DFT results

* KAlHf2S5O (Amm2), on the lattice of RbAlHf2S5O: mBJ calculated electronic band gap 1.8 eV
* KCl (P63/mmc): PET-OMAD-S (machine-learned potential) total energy with respect to the NaCl-type structure 49.78 meV per atom
* TaNbS4 (P-6m2): PBE+D3(BJ) cell volume per atom 19 A^3/atom
* GaTiO₃ (R3̄, no. 148): PET-OMat-S (machine-learned potential) cell volume per atom 11 A^3/atom
* Na4SSe (Amm2): HSE03 calculated electronic band gap 2.1 eV
* ordered Zr₀.₅Ti₀.₅O₂ (C2/m, no. 12): LDA calculated electronic band gap 3.3 eV; vs experimental value: Zr0.5Ti0.5O2 (alloy, Pbcn): band gap 3.65 eV (diffuse reflectance at room temperature)
* Hf₃SSe₅ (R3, no. 146): r2SCAN+D3(BJ) calculated electronic band gap 0.9 eV
* SnGeSb4Te8 (P2/m): revPBE cell volume per atom 32 A^3/atom